Computed values

| compound | symmetry | system | experimental value | functional | remark | result |
|---|---|---|---|---|---|---|
| SnAlInGeO6 | R3 | - | - | SevenNet-0 (machine-learned potential) | - | Debye temperature Θ_D from the average sound velocity 388.8 K |
| FeSi-type RuSi | P213 | neutral Ru vacancy, 32-atom cell, Si-rich | - | DFT (PBEsol) | - | E_form 0.25 eV |
| Al1 Ga3 N3 P1 | P3m1 | substitutional Hg on the Ga site (site 3 of 3), 1-in-12 replacement | - | DFT (PBEsol) | - | substitutional energy 2.13 eV |
| In3GaSe2S2 | P3m1 | Cd substituting for Ga, under -3% of biaxial strain in the (0001) plane, 1 in 4 | - | PBE+D3 | doubtful: it includes the strain energy of another functional's geometry | substitutional energy 1.13 eV |
| molybdenum tetraboride(110) | Immm | 7.6 Å thin film | - | DFT (PBE) | - | average nearest-neighbor distance 1.826 Å; film thickness (nucleus to nucleus) 5.662 Å; shortest interatomic distance d_min 1.679 Å |
| Cd4 Se3 Te3 Zn2 | Cm | - | - | DFT (PBE) | - | bulk modulus B_0 42 GPa |
| Al1 Ga3 P3 Sb1 | P3m1 | substitutional Mg on the Ga site (site 1 of 3), 1-in-12 replacement | - | DFT (PBEsol) | - | unit-cell edge length a 3.942 Å; cell length c 13.27 Å; ⟨d_NN⟩ (dopant site, 4-fold coordination) 2.525 Å; change in average atomic volume 0.570 % |
| marcasite iron ditelluride | - | - | volume = 21.44 Å³/atom (diffraction) | PET-MAD-S 1.6 (machine-learned potential) | - | volume per atom 21.2 Å^3/atom |
| Mo1 N1 Ti1 | P31m | neutral native Mo interstitial, vs. pure elements, 27 atoms/cell | - | DFT (PBE) | - | E_form 7.29 eV |
| Al1 In1 Mg1 O4(11-20) | R3m | 6.6 Å thin film | - | DFT (PBEsol) | - | VBM depth below vacuum 5.91 eV |
| TaNbC2 | R-3m | (11-20) surface, 7.8 Å film | - | DFT-LDA | - | surface energy 3.79 J/m² |
| TiCrO4 | Pmn21 | (100) surface, 7.3 Å film | - | DFT (PBEsol) | - | net spin moment 0.33 Bohr magnetons per atom |
| boron nitride | P-6m2 | free-standing 2D crystal, thickness of 2 layers | BN (hexagonal (layered), P63/mmc): smallest direct gap = 6.42 eV (film, 300 K, photocurrent excitation spectroscopy) | hybrid DFT (HSE06) | - | theoretical min. direct gap 5.936 eV |
| CuPt-ordered Ga2AsSb | R3m | - | - | PBE+D3(BJ) | - | density of electronic states g(E) within roughly 0.4 eV on either side of the Fermi level 0.045 states/eV per atom |
| Au1 Li2 P1(0001) | P63/mmc | 3.9 Å thin film | - | DFT (PBEsol) | - | workfunction 1.58 eV |
| Al5 As2 Ga1 Sb4 | Pm | - | - | PET-MAD-S 1.6 (machine-learned potential) | - | E_form -0.35 eV/atom |
| Hg2SSe | Cm | (010) surface, 8.5 Å film | - | DFT (PBE) | - | E_vac − E_CBM 4.55 eV |
| Ba5 O6 Sr1 | C2/m | substitutional K on the Ba site (site 1 of 3), 1-in-10 replacement | - | DFT (PBEsol) | - | unit-cell edge length a 20.02 Å; unit-cell parameter b 3.854 Å; cell length c 6.675 Å; ⟨d_NN⟩ (dopant site, 6-fold coordination) 2.845 Å; change in average atomic volume -1.069 % |
| CoNiSi4 | R-3m | - | - | DFT-LDA | - | density of electronic states g(E) within roughly 0.4 eV on either side of the Fermi level 0.179 states/eV per atom |
| Al1 Bi2 Ga1(11-20) | P3m1 | 6.7 Å thin film | - | DFT (PBEsol) | - | average nearest-neighbor distance 2.731 Å; film thickness (nucleus to nucleus) 5.011 Å; shortest interatomic distance d_min 2.716 Å |
| Co1 Cu3(111) | Pm-3m | 6.1 Å thin film | - | SevenNet-0 (machine-learned potential) | - | surface energy 1.46 J/m² |
| Pb4CdSTe4 | R3m | (11-20) surface, 4.4 Å film | - | hybrid DFT (HSE06) | - | E_vac − E_CBM 3.42 eV |
| Cu2 Hf1 In2 O8 Sn1 | Imm2 | - | - | DFT-LDA | - | E_form -1.83 eV/atom |
| Mo1 Re1 S8 Ta2 | Cm | free-standing 2D crystal, thickness 1 layer | - | r2SCAN+rVV10 | - | workfunction 5.61 eV |